Simulation summary

Calculations on rock-salt LiCl (space group Fm3̄m, No. 225) (-1.5% biaxial strain in the (110) plane) with GGA-PBEsol yield a volume of 15.9 Å³ per atom. In experiments on unstrained LiCl (Fm-3m), the volume is 17.00 Å³/atom (diffraction).
With BLYP, we obtain for 3R-CuInO₂ a volume of 15.1 Å³ per atom. In the lab, CuInO2 (R-3m) shows a volume of 13.60 Å³/atom (diffraction).
Calculations on Na4H3Cl (space group Pm-3m) with GGA-PBE yield a volume of 17.8 Å³ per atom.
Calculations on Ti3InN4 (space group Pm-3m) with PET-OMAD-S (machine-learned potential) yield a volume of 10.2 Å³ per atom.